Calculated properties

At the r2SCAN+rVV10 level, Cs3Bi2Cl9 [P-3m1, No. 164] shows a theoretical Eg (direct) of 3.38 eV. Experimentally, Cs3Bi2Cl9 (Pnma) has a smallest direct gap of 4.42 eV (295 K, continuum onset).
At the HSE level, Ba2ZrSnO6 [Fm-3m, No. 225] shows a theoretical Eg (direct) of 5.99 eV, a theoretical band gap with SOC of 5.94 eV, a density ρ of 6.72 g cm⁻³ and an energy relative to competing phases of -11 meV/atom. As measured, BaZr0.5Sn0.5O3 (alloy, Pm-3m) has a band gap of 4.2 eV (UV-vis diffuse reflectance at room temperature).
At the HSE level, ordered Sc0.5Al0.5N [R-3m, No. 166] shows a theoretical Eg (direct) of 3.90 eV, a density ρ of 4.25 g cm⁻³ and an energy relative to competing phases of 169 meV/atom.
At the HSE level, Cu2SnS3 [P1, No. 1] shows a theoretical Eg (direct) of 0.40 eV.
At the HSE level, Rb6AlSb3 [P21/m, No. 11] shows a theoretical Eg (direct) of 1.05 eV.
At the HSE level, Li2AuF5 [I4/mcm, No. 140] shows a theoretical Eg (direct) of 4.00 eV and a density ρ of 4.19 g cm⁻³.
At the HSE level, Ra2BaTeO6 [R-3, No. 148] shows a theoretical Eg (direct) of 5.13 eV.
According to r2SCAN+rVV10, NaInTe2 [I-42d, No. 122] has a theoretical Eg (direct) of 1.77 eV.
According to HSE, KSb2Se4 [P-1, No. 2] has a theoretical Eg (direct) of 2.00 eV.
According to r2SCAN+D4, CN2S2Cl2 [Cmme, No. 67] has a theoretical Eg (direct) of 0.76 eV.
At the HSE level, TlGaMo2O8 [P-3m1, No. 164] shows a theoretical Eg (direct) of 5.35 eV.
According to r²SCAN, K2FeIO6 [Fm-3m, No. 225] has a theoretical Eg (direct) of 1.41 eV.
According to r²SCAN, Cs2NaFe3O6 [C2] has a theoretical Eg (direct) of 2.62 eV.
At the HSE level, AuSnAs [C2] shows a theoretical Eg (direct) of 0.83 eV.
At the HSE level, Pd3S4Cl2 [C2/m, No. 12] shows a theoretical Eg (direct) of 1.72 eV.
According to r²SCAN, HfTiO4 [I41/amd] has a theoretical Eg (direct) of 4.09 eV.